In the lab, Nb3Au2 (I4/mmm) shows a volume of 17.34 Å³/atom (diffraction). OFR2 predicts that tetragonal Nb$_{3}$Au$_{2}$ (I4/mmm) has an atomic volume of 17.3 A^3/atom. DFT (r2SCAN) predicts that monoclinic BeZn$_{3}$Se$_{4}$ (Pm) (ε$_{biax}$ = +1.6% in the (010) plane) has an atomic volume of 21.7 A^3/atom. PET-MAD-S 1.6 (machine-learned potential) gives trigonal MgCd$_{2}$SSe$_{2}$ (P3m1) an atomic volume of 21.2 A^3/atom. HSE12 gives BaTiRhP2 (F222) an atomic volume of 20.4 A^3/atom. SG4 predicts that orthorhombic ordered Nb$_{3}$Mo$_{0.5}$W$_{1.5}$ (Amm2) has an atomic volume of 16.7 A^3/atom. hybrid DFT (HSE06) predicts that trigonal GaBP$_{2}$ (P3m1) (ε$_{biax}$ = +1.5% in the (0001) plane) has an atomic volume of 16.2 A^3/atom. Experiment gives AgIn2 (I4/mcm) a volume of 22.17 Å³/atom (diffraction). hybrid DFT (HSE06) predicts that hexagonal AgIn$_{2}$ (P6$_{3}$/mmc) has an atomic volume of 22.7 A^3/atom. Experiment gives VRu (P4/mmm) a volume of 13.55 Å³/atom (diffraction). DFT (LDA) predicts that VRu (P4/mmm) has an atomic volume of 12.8 A^3/atom.